Simulation summary

Formula	Space group	Case	Theory	Remark	Result	measured
Hf2Ti3N5	Immm	-	PET-OMat-S (machine-learned potential)	-	cell volume per atom 10.5 Å³ per atom	-
monoclinic Ir2PtNiSi4	Pm	+2.4% [100] uniaxial strain	PET-OMat-S (machine-learned potential)	-	cell volume per atom 14.3 Å³ per atom	-
hexagonal yttrium orthoaluminate	P63/mmc	-	PBEsol	-	cell volume per atom 11.7 Å³ per atom	volume = 12.34 Å³/atom (diffraction)
rhombohedral InBAs2	R3m	-	r²SCAN	without LO-TO splitting	top zone-centre optical mode 634 1/cm	-
trigonal MgZn2S3	P3m1	-	HSE06@PBE	-	calculated band gap 3.52 eV	-
orthorhombic ScTaO4 (scandium tantalate)	Cmc21	+3% (001) biaxial strain	PBEsol	-	elastic strain energy 20.51 meV atom⁻¹; mean biaxial stress (tension positive) 8.992 GPa	-
trigonal Cu2CdSnO4	P-3m1	-	PBE+D3(BJ)	-	formation energy per atom -0.70 eV/atom	-
orthorhombic TiNiSi4	F222	external pressure of 5 GPa	PET-OMat-S (machine-learned potential)	-	cell volume per atom 12.9 Å³ per atom	-